According to r2SCAN, CuZnAsSe4 (I-4) has a calculated bandgap energy of 0.62 eV.

At the HSE06 level, Hg2TaOF5 (P-1) shows a calculated min. direct gap of 4.27 eV.

According to r2SCAN+rVV10, Cs2LiAlSb2 (Ibam) has a magnetic moment of 0.00 μ_B/atom.

According to r2SCAN, NaLi2PH2 (Pmc21) has an energy relative to the most stable decomposition products of 51 meV/atom and a cohesive energy of 2.49 eV per atom.

According to r2SCAN+rVV10, Ba2Se3S (Fmm2) has a mean atomic volume of 30.2 Å³/atom.

At the r2SCAN+rVV10 level, K2BaPb (P63/mmc) shows a magnetic moment of 0.00 μ_B/atom.

According to r2SCAN, tetragonal GeS2 (I-42d) has an ε_inf of 5.52.

According to HSE06, LiAg3O2 (Ibam) has a calculated min. direct gap of 1.86 eV, a density ρ of 7.03 g/cm^3 and an energy relative to the most stable decomposition products of 7 meV/atom. Experimentally, LiAg3O2 (Ibam) has a density of 7.04 g/cm³.

At the r2SCAN level, TiTe (P63/mmc) shows a mean atomic volume of 23.2 Å³/atom. In the lab, it shows a volume of 20.34 Å³/atom (diffraction).

At the r2SCAN level, Li2TiP2 (P-3m1) shows a mean atomic volume of 15.5 Å³/atom.

According to r2SCAN+U, Ca4Mn3O10 (Pbca) has a magnetic moment of 0.00 μ_B/atom.

According to linear response in r2SCAN, Sr2Rh2Ir3B4 (Fmmm) has an electron-phonon coupling strength of 0.34.

According to r2SCAN, Ca4Cu3IrN4 (Cmmm) has an electron-phonon resistivity at 300 K of 7.6 μΩ cm.

According to r2SCAN, ScBe12 (I4/mmm) has a vF (rms) of 6.85 10⁵ m/s and an ωp,max/ωp,min of 1.34.

According to r2SCAN, rhombohedral GeSe has an electron effective mass for density of states calculations of 0.80 m_0, an electron effective mass in the lightest direction of 0.16 m_0, an effective electron mass mn* in the direction of largest mass of 0.32 m_0, an energy separation to the next conduction band at the CBM of 0.64 eV, a valence-band DOS effective mass of 0.35 m_0 and a smallest principal effective mass of holes of 0.09 m_0.

According to r2SCAN, BaAu3Ga (P4/nmm) has a heat of formation of -0.64 eV per atom.